Simulation summary

formula & space group & system & theory & remark & result & lab value \\
\hline
delafossite ScCuO2 & R-3m & +1% biaxial strain in the (11-20) plane & r2SCAN & without LO-TO splitting & top optical phonon 682 cm-1 & - \\
Mo2 Pt1 Ta1 & Ama2 & - & PBEsol & - & energy of formation -0.25 eV/atom & - \\
CaCuNiP2 & I-4m2 & - & PBEsol & - & elastic constant C33 221.4 GPa; elastic constant C44 92.39 GPa; Drude plasma energy (mean over directions) 4.327 eV; Drude plasma energy (in the basal plane) 4.289 eV; Drude plasma energy (along c) 4.403 eV; resistivity times mean free path, ρλ (mean over directions) 16.91 10⁻¹⁶ Ω m² & - \\
NaCl-type InTe & - & +4.5% shear strain between [001] and [110] & HSE06 & - & theoretical band gap 0.00 eV & unstrained InTe (tetragonal TlSe-type, I4/mcm): band gap 0.4 eV (77 K, scanning tunnelling spectroscopy) \\
Cu1 Mg4 Rh3 & R-3m & - & BEEF-vdW & - & density of states within about 0.2 eV of the Fermi level 0.349 states/eV per atom & - \\
KLi4NBr2 & R-3m & - & HSE06 & - & theoretical band gap 2.13 eV & - \\
As1 Br3 Sr3 & Pm-3m & on the lattice of Sr3SbBr3 & LDA & - & theoretical band gap 1.23 eV & - \\
Ni2CuGa4 & I4/mmm & - & SevenNet-l3i5 (machine-learned potential) & - & energy of formation -0.26 eV/atom & - \\
LaAlGa2O6 & R-3 & - & TM & - & theoretical smallest direct gap 3.852 eV & - \\
Cd1 Mg6 W3 Zn2 & Fmmm & - & PBEsol & without LO-TO splitting & top optical phonon 347 cm-1 & - \\
B2 O5 Pb1 S1 Zr1 & P1 & - & TASK & - & theoretical band gap 4.46 eV & - \\
Ag2 P4 Sn2 Sr3 & P-3m1 & - & r2SCAN & - & volume 24.7 Å³/atom & - \\